DFT results

Compound, Space group, System, Method, Remark, Result, expt.
CsBeCl3, C2/m, -, r2SCAN+D4, doubtful: it includes the strain energy of another functional's geometry, enthalpy of formation -2.03 eV/atom, -
LiAlGe, F-43m, -, hybrid DFT (HSE06), -, computed E_gap 0.42 eV, -
Ba3NP, "P6_3/mmc, #194", -, DFT (r2SCAN), -, me* 0.36 m_0, -
PSF3, "Pmn2_1, #31", -, rVV10, -, enthalpy of formation -1.97 eV/atom, -
Cd2Hg2ZnTe5, "Imm2, #44", -, PET-OMat-S (machine-learned potential), -, lowest Γ-point phonon frequency excluding acoustic modes (imaginary reported as negative) 22.52 cm-1; average lattice thermal conductivity at 300 K 1.351 W/mK; direction-averaged lattice contribution to the thermal conductivity at 300 K with every element isotopically pure 1.359 W/mK, -
Ti4PtCu, "P4/mmm, #123", -, DFT-PBEsol, -, K0 152 GPa, -
VP, Cmcm, -, r2SCAN+rVV10, -, DOS within ~0.2 eV of EF 0.634 states/eV per atom; mean carrier speed at the Fermi energy 2.942 10⁵ m/s, -
Al4AsS3, "I4/mmm, #139", +2.4% uniaxial strain parallel to [001], CHGNet 0.3.0 (machine-learned potential), without LO-TO splitting, highest phonon wavenumber at q = 0 (without LO–TO splitting) 251 cm-1, -
MgGeN2, "I-42d, #122", -, PBEsol on HSE06 bands + spin-orbit coupling, -, hole mobility in the ab plane at 300 K 43.74 cm2/V·s; hole mobility μh along [001] at 300 K 79.63 cm2/V·s; 300 K average hole mobility in the plane of the applied strain 61.69 cm2/V·s; hole mobility μh normal to the plane of strain at 300 K 43.74 cm2/V·s, -
As5P3, "P3m1, #156", "+3% [11-20] uniaxial strain, lateral dimensions fixed", HSE06+D3(BJ), -, DOS within ~0.2 eV of EF 0.128 states/eV per atom; energy difference ΔE with respect to the unstrained lattice 8.514 meV per atom; uniaxial normal stress (compression negative) 4.103 GPa, -
LiCaSb, "P4/nmm, #129", -, PET-MAD-S 1.6 (machine-learned potential), without LO-TO splitting, highest phonon wavenumber at q = 0 (without LO–TO splitting) 366 cm-1, -
InGa3Al4P8, "R3m, #160", -, DD-RSH-CAM, -, computed Eg (direct) 2.348 eV, -
KRbRuO2Cl4, "I-4m2, #119", -, hybrid DFT (HSE06), -, computed Eg (direct) 3.166 eV, -
CuCdHgAs2O8, "P1, #1", -, hybrid DFT (HSE06), -, average distance from Hg to its 5 nearest neighbors 2.328 angstrom, -
ZnSbS3, "C2/m, #12", -, r2SCAN+D3(BJ), -, reciprocal of the direction-averaged inverse hole effective mass 0.672 m_0, -
K2Mg2Si2O7, "P-31m, #162", -, SCAN, -, cell volume per atom 11.2 Å³ per atom, -
Ba3V2O8, "R-3m, #166", -, PET-OMAD-S (machine-learned potential), -, cell volume per atom 15.6 Å³ per atom, volume 15.79 Å³/atom (diffraction)
ScAl2Si, "I4/mmm, #139", -, SevenNet-l3i5 (machine-learned potential), -, elastic modulus C11 116.6 GPa; elastic modulus C12 122.8 GPa; elastic modulus C13 44.73 GPa; elastic modulus C33 151.9 GPa; elastic modulus C44 22.76 GPa, -
RbBaP, "P6_3/mmc, #194", -, LAK, -, me* 0.36 m_0, -
Ga4In2N2SbAs3, "P1, #1", -, PET-OMAD-S (machine-learned potential), -, cell volume per atom 20.6 Å³ per atom, -
SrMgCdAs2O8, "R3, #146", -, DFT (r2SCAN), -, "direction-averaged optical dielectric constant 3.298; n_avg (long-wavelength limit, mean over directions) 1.816; birefringence (ne − no) -0.022", -
ScMg2Sb, "P4/mmm, #123", -, hybrid DFT (HSE06), -, DOS within ~0.2 eV of EF 0.545 states/eV per atom; mean carrier speed at the Fermi energy 5.452 10⁵ m/s, -
SrMo2Si2C, "P4/mmm, #123", -, DFT (r2SCAN), -, DOS within ~0.2 eV of EF 0.418 states/eV per atom, -
SrNiCuSi, "R3m, #160", -, DFT (r2SCAN), -, ρ_calc 5.233 g cm⁻³; average nearest-neighbor distance 2.522 angstrom; a-axis lattice constant 4.062 angstrom; c-axis lattice parameter 15.85 angstrom; ⟨d⟩ from the Si site to its 6 NNs 2.375 angstrom, -
zircon-type BiVO4, -, (001) in-plane biaxial strain of -0.8%, DFT (r2SCAN), -, lattice strain perpendicular to the (001) planes 0.519 %, -
LaYPtPd, "F-43m, #216", -, PET-OMat-S (machine-learned potential), -, enthalpy of formation -0.95 eV/atom, -
delafossite YCuO2, "R-3m, #166", -2% uniaxial strain parallel to [11-20], optB88-vdW, -, computed E_gap 2.73 eV, unstrained YCuO2 (phase not stated): optical gap 3.5 eV
CaMg5P4, "P-3m1, #164", +2.4% biaxial (0001) strain at constant perpendicular cell length, DFT-PBEsol, -, static dielectric constant κ 20.9, -
Pd3Al2GaO6, "C2/m, #12", -, hybrid DFT (HSE06), -, cell volume per atom 10.6 Å³ per atom, -
CaLi2In, "Fm-3m, #225", -, PET-OMAD-S (machine-learned potential), -, enthalpy of formation -0.32 eV/atom, -
Co4Ga3Ge, "P4/mmm, #123", -0.5% uniaxial strain parallel to [110], DFT (r2SCAN), without LO-TO splitting, highest phonon wavenumber at q = 0 (without LO–TO splitting) 253 cm-1, -
SrIrZnCd, "Cm, #8", -, r2SCAN+rVV10, -, cell volume per atom 23.9 Å³ per atom, -